crystal	space group	case	method	volume [Å³ per atom]	measured
Zn3HgS2Se2	P3m1	-	Stillinger-Weber (force field)	22.6	-
Cu2Ti3	I4/mmm	-	EAM (force field)	15.4	-
hexagonal yttrium disilicide	-	uniaxially strained by -0.8% along [0001]	LDA	18.0	unstrained YSi2 (P6/mmm): volume = 17.71 Å³/atom (diffraction)
SnSrS2	P4/mmm	-	HSE06	26.0	-